{"compound": "KBiAlTaO6", "space_group": "P4mm", "method": "PBE", "formation energy [eV per atom]": -2.3}
{"compound": "ordered HgS₀.₅Se₀.₅", "space_group": "Amm2", "method": "rev-vdW-DF2", "formation energy [eV per atom]": 0.0}
{"compound": "BiSbS₃", "system": "two-dimensional crystal", "method": "SevenNet-l3i5 (machine-learned potential)", "formation energy [eV per atom]": -0.3}
{"compound": "TiLaSO₆", "space_group": "P312", "method": "r2SCAN", "remark": "doubtful: it includes the strain energy of another functional's geometry", "formation energy [eV per atom]": -2.4}
{"compound": "ZrSn3S8", "space_group": "R-3m", "method": "PBE", "formation energy [eV per atom]": -0.6}
{"compound": "ordered Zr₀.₅Ti₀.₅As", "space_group": "P-6m2", "system": "P-6m2-ordered, unlike-pair fraction 9%", "method": "PBE", "remark": "doubtful: it includes the strain energy of another functional's geometry", "formation energy [eV per atom]": -1.0}
{"compound": "ordered Ga₀.₅Al₁.₅O₃", "space_group": "R3", "method": "PBE", "formation energy [eV per atom]": -2.7}
{"compound": "GeBi₄Te₇", "space_group": "P-3m1", "method": "rev-vdW-DF2", "formation energy [eV per atom]": -0.2, "experiment": "formation enthalpy -0.165 eV/atom (quantitative DTA)"}
{"compound": "Ti₂ZrHfSe₈", "space_group": "Pmm2", "method": "PBEsol", "formation energy [eV per atom]": -1.0}
{"compound": "InSc₂N₃", "space_group": "Immm", "method": "SCAN", "remark": "doubtful: it includes the strain energy of another functional's geometry", "formation energy [eV per atom]": -1.4}
{"compound": "KO₄I", "space_group": "F-43m", "method": "PBE", "formation energy [eV per atom]": -0.4, "experiment": "KO4I (I41/a): formation enthalpy -467.2 kJ/mol (298 K)"}
{"compound": "tin(IV) oxide (SnO₂)", "space_group": "P6₃22", "method": "PBE", "remark": "doubtful: it includes the strain energy of another functional's geometry", "formation energy [eV per atom]": -1.3, "experiment": "SnO2 (tetragonal, P42/mnm): formation enthalpy -580.7 kJ/mol (298 K)"}
{"compound": "Co₂TaTi", "space_group": "P4/mmm", "method": "PBE", "formation energy [eV per atom]": -0.3}
{"compound": "Mn₂SbPb", "space_group": "P-6m2", "method": "PBEsol", "remark": "doubtful: it includes the strain energy of another functional's geometry", "formation energy [eV per atom]": 0.3}
{"compound": "Ag6TiMn2F18", "space_group": "P-3m1", "method": "PBE+U", "formation energy [eV per atom]": -2.2}
{"compound": "CTi₃O₈", "space_group": "R3m", "method": "r2SCAN+D3(BJ)-ATM", "remark": "doubtful: it includes the strain energy of another functional's geometry", "formation energy [eV per atom]": -2.5}